| Compound | Symmetry | Theory | Remark | Volume [Å³/atom] | expt. |
|---|---|---|---|---|---|
| Co5Ni4Pt4 | I4/m, #87 | DFT (PBEsol) | - | 12.0 | - |
| CsKAl2Te4 | C2 | PET-OMAD-S (machine-learned potential) | - | 37.7 | - |
| Au2BaCa | P4/mmm, #123 | r2SCAN+D4 | - | 27.0 | - |
| TiRhSi | Pnma | PET-OMat-S (machine-learned potential) | - | 14.6 | - |
| Ca5Ga | P4/mmm, #123 | r2SCAN meta-GGA | - | 36.5 | - |
| ZrTaCSn | P-3m1 | r2SCAN+D3(BJ) | - | 16.6 | - |
| F6MnSr | R-3m, #166 | HSE06 hybrid DFT | - | 12.7 | - |
| lead monosulfide | P21/m, #11 | SevenNet-0 (machine-learned potential) | - | 31.9 | PbS (Fm-3m): volume = 25.86 Å³/atom (120 K, diffraction) |
| ClH2K3 | P-3m1, #164 | r2SCAN meta-GGA | - | 25.8 | - |
| HfTa2Rh3Zn6 | Cmm2 | PET-MAD-S 1.6 (machine-learned potential) | - | 15.1 | - |
| Au4In4SnBi3 | Pm | PET-MAD-S 1.6 (machine-learned potential) | - | 25.6 | - |
| BaCa2OSb2Sr | Imm2, #44 | HSE06 hybrid DFT | - | 29.9 | - |
| CdCl6IrRb | P312, #149 | r2SCAN meta-GGA | - | 29.9 | - |
| AlClHgS | P3m1, #156 | HSE06 hybrid DFT | - | 29.9 | - |
| BaCa2PSb | P4mm, #99 | r2SCAN meta-GGA | - | 38.4 | - |
| CoAg2Cu2 | Fmmm | MACE-MPA-0 (machine-learned potential) | - | 14.3 | - |
| Mg5SeTe4 | I-4m2, #119 | PET-OMat-S+D3(BJ) (machine-learned potential) | - | 31.5 | - |
| aluminium monoselenide | Cm, #8 | r2SCAN+D3(BJ) | - | 24.9 | - |
| CoNb8 | I4/mmm, #139 | HSE06 hybrid DFT | - | 16.9 | - |
| GePdPtSi3V6 | Pm, #6 | r2SCAN meta-GGA | - | 13.6 | - |
| Ag7AuCu | Cm, #8 | EAM (force field) | - | 16.5 | - |
| CoTi | Pnma, #62 | r2SCAN meta-GGA | - | 13.0 | - |
| CdKNaS4Sn | C2, #5 | DFT (PBEsol) | doubtful: it relaxed to a cell whose proportions differ from the given one's by over 8% | 26.2 | - |
| gallium monoselenide | Cm, #8 | HSE06+D3(BJ) | - | 23.6 | GaSe (P63/mmc): volume = 24.24 Å³/atom (diffraction) |